First-principles data

Ti4NbCN4 (I4/mmm, No. 139), (110) slab, 8.5 Å thick
functional: hybrid DFT (HSE06)
work function Φ: 2.84 eV

YbRh2Si2 (I4/mmm, No. 139), neutral rhodium vacancy, cell size N_atoms = 25
functional: DFT-PBEsol
remark: doubtful
near-Fermi-level density of states (DOS, window half-width ≈ 0.4 eV): 2.621 states/eV per atom

MgCu2SiS4 (Pmn21), Ru substituting for Si, 1 in 4
functional: DFT-PBEsol
calculated largest spacing between adjacent energy levels near the Fermi level: 0.630 eV
calculated occupied-unoccupied gap: 0.628 eV
experimental value: undoped MgCu2SiS4 (orthorhombic, Pmn21): band gap = 3.2 eV

SrPd3CuB (P6/mmm, No. 191)
functional: DFT-PBEsol
near-Fermi-level density of states (DOS, window half-width ≈ 0.4 eV): 0.283 states/eV per atom

FeB-type ZrGe, (001) slab, 10.7 Å thick
functional: DFT (LDA)
work function Φ: 4.10 eV

Zr4CuC2N (R-3m, No. 166), neutral antisite nitrogen on the carbon sublattice, cell size N_atoms = 32
functional: DFT (r2SCAN)
average outward relaxation of the first-neighbor shell around the defect: -0.007 angstrom

SrCa2PdAl3Ge2 (Amm2)
functional: hybrid DFT (HSE06)
enthalpy of formation: -0.64 eV per atom

Cd18SnSe17 (R3m, No. 160)
functional: DFT-PBEsol
remark: doubtful: the moment doesn't fit the electron count, so bands are partly filled on this k-mesh
maximum local spin moment: 0.503 μB

BaAgNiF6 (C2, No. 5)
functional: DFT (r2SCAN)
threshold energy for strong absorption (10 per micrometer): 0.436 eV
reflectance at 589 nm: 4.188 %
refractive index n (λ = 589 nm): 1.514
extinction coefficient κ (λ = 589 nm): 0.020
refractive index n (λ = 193 nm): 1.513
extinction coefficient κ (λ = 193 nm): 0.275

Co2Pt2NiAl, slab model of the (010) surface, film thickness ~7 Å, plane indexed on the ordered lattice, Fe replacing the outermost Al atoms
functional: DFT-PBEsol
work function Φ: 4.99 eV

Nb5WC2N4 (Imm2, No. 44), neutral nitrogen vacancy (next to 6 Nb), 24-atom supercell, referenced to the pure elements
functional: r2SCAN+SOC
remark: doubtful: it includes the strain energy of another functional's geometry
energy of formation: 4.11 eV

Y5Al3C4 (P4/mbm, No. 127), substitutional silicon impurity at the carbon site (next to 1 Al), 1 out of 16
functional: DFT-PBEsol
energy of substitution: 1.66 eV

K2PtTe2 (C2/m, No. 12), substitutional antimony impurity at the tellurium site, 1 out of 14
functional: mBEEF
remark: doubtful: it includes the strain energy of another functional's geometry
energy of substitution: 1.35 eV

FrSnAs (P63mc, No. 186)
functional: r2SCAN+rVV10+SOC
orientationally averaged effective hole mass (harmonic average): 0.152 m0

RhCo (P4mm, No. 99), (110) slab, 7.4 Å thick
functional: hybrid DFT (HSE06)
near-Fermi-level density of states (DOS, window half-width ≈ 0.2 eV): 0.371 states/eV per atom
spin polarisation of the electronic states near the Fermi level: -30.49 %
maximum local spin moment: 2.351 μB

ScCoP (Pnma), neutral Co vacancy, 24-atom cell, from the pure elements
functional: DFT (r2SCAN)
energy of formation: 0.42 eV

La2AgCu, slab model of the (110) surface, thickness ~8 Å, Li replacing the outermost Ag atoms
functional: hybrid DFT (HSE06)
work function Φ: 3.02 eV

Cu2MoBr6 (R-3)
functional: r2SCAN+D3(BJ)
net magnetic moment μ: 0.22 μ_B/atom

HfPd6Zn5 (Cmmm, No. 65)
functional: HSEsol
near-Fermi-level density of states (DOS, window half-width ≈ 0.4 eV): 0.235 states/eV per atom

V (Im-3m, No. 229), (001) slab, 5.9 Å thick
functional: MEAM (force field)
surface energy: 2.73 J/m2
experimental value: V (bcc, Im-3m): mean surface energy = 2.5 J/m²

elpasolite-type K2LiFeF6, neutral fluorine self-interstitial, cell size N_atoms = 30
functional: HISS
calculated occupied-unoccupied gap: 1.964 eV
net spin magnetization integrated over the cell: 14 μB
maximum local spin moment: 4.296 μB

WMo2Si6 (Fmmm, No. 69), (001) slab, 6.8 Å thick
functional: HSE12+SOC
near-Fermi-level density of states (DOS, window half-width ≈ 0.2 eV): 0.326 states/eV per atom

ZrTiO4 (C2/m, No. 12)
functional: WC
calculated E_gap: 2.54 eV
experimental value: ZrTiO4 (alloy, Pbcn): band gap = 3.65 eV (diffuse reflectance at room temperature)

CaAgGe2, slab model of the (010) surface, film thickness ~8 Å, plane indexed on the ordered lattice, Au replacing the outermost Ag atoms
functional: DFT (LDA)
work function Φ: 4.26 eV

V3C (Cmcm, No. 63), substitutional sulfur impurity at the carbon site, 1 out of 6
functional: DFT (r2SCAN)
energy of substitution: -0.58 eV

ScRhPtIn (I-4m2, No. 119)
functional: mBEEF
near-Fermi-level density of states (DOS, window half-width ≈ 0.2 eV): 0.269 states/eV per atom
mean Fermi velocity ⟨vF⟩: 7.543 10⁵ m/s

ZnO2 (Pa-3, No. 205)
functional: DFT (r2SCAN)
volume: 9.7 Å^3/atom

Ca4Mg6ZnIn3 (P1)
functional: DFT (r2SCAN)
near-Fermi-level density of states (DOS, window half-width ≈ 0.4 eV): 0.491 states/eV per atom
ΔH_mix relative to Ca2Mg3Zn2 (C2/m) and Ca2Mg3In2 (C2/m): 2.226 meV per atom

Nb2PtAl3 (P63/mmc, No. 194), (10-10) slab, 9.0 Å thick
functional: r2SCAN+SOC
remark: doubtful: it includes the strain energy of another functional's geometry
surface energy: 2.08 J/m2

PtCu3 (Pm-3m), (111) surface, 10.6 Å film
functional: DFT (LDA)
remark: doubtful: it includes the strain energy of another functional's geometry
surface energy: 1.88 J/m2

RuPtNi2 (P4/mmm)
functional: DFT-PBEsol
remark: doubtful
mean Fermi velocity ⟨vF⟩: 2.948 10⁵ m/s

CuTa2O6 (Imm2, No. 44), substitutional titanium impurity at the tantalum site, 1 out of 8
functional: hybrid DFT (HSE06)
calculated largest spacing between adjacent energy levels near the Fermi level: 2.045 eV
calculated occupied-unoccupied gap: 2.045 eV
net spin magnetization integrated over the cell: 3 μB
maximum local spin moment: 0.766 μB
experimental value: undoped CuTa2O6 (phase not stated): band gap = 2.4 eV (approximate)